V5ReN3 in Cm was studied in r2SCAN, where its root mean square Fermi velocity equals 2.49 10⁵ m/s, its Drude plasma frequency for E ∥ a equals 3.39 eV, its unscreened plasma frequency along b equals 3.29 eV and its plasma energy along the c direction equals 3.91 eV.
Within r²SCAN+rVV10, Li2Ca5Si4S8 in P-3m1 is found to have a B0 of 62 GPa.
Ba2SnWO6 in R3 was studied in r2SCAN, where its D_calc equals 6.62 g/cm³ and its cohesive energy equals 5.75 eV atom⁻¹.
LaNb3O6 in P6322 was studied in G0W0 with spin-orbit coupling, where its calculated electronic band gap equals 2.19 eV.
Within r²SCAN+U, Rb4Cu6O5 in P31m is found to have an average volume per atom of 21.7 Å³ per atom.
Ga2(SeO4)3 in R-3 was studied in HSE06, where its calculated electronic band gap equals 4.96 eV.
MgZn2As2 in P-3m1 was studied in r²SCAN+rVV10, where its D_calc equals 5.39 g/cm³, its energy above the convex hull of competing phases equals -29 meV atom⁻¹ and its cohesive energy equals 2.69 eV atom⁻¹.
In the lab, BN (R3m) shows an optical gap of 5.95 eV (3-layer polytype, 8 K, micro-photoluminescence). r-BN in R3m was studied in r²SCAN+rVV10, where its calculated electronic band gap equals 4.61 eV.
Within PBEsol, Sr2GaIrAsO3 in P4/nmm is found to have an average volume per atom of 15.3 Å³ per atom.
CaY4ReIr2AlH24 in R3m was studied in r2SCAN, where its average volume per atom equals 10.1 Å³ per atom.
Si2ON2 (010) in Pbcn was studied in r2SCAN, where its γ_surf equals 2.27 J m-2.
Within r2SCAN, InWO4 in Pnma is found to have a G-modulus of 22 GPa and an elastic modulus (E) of 49 GPa.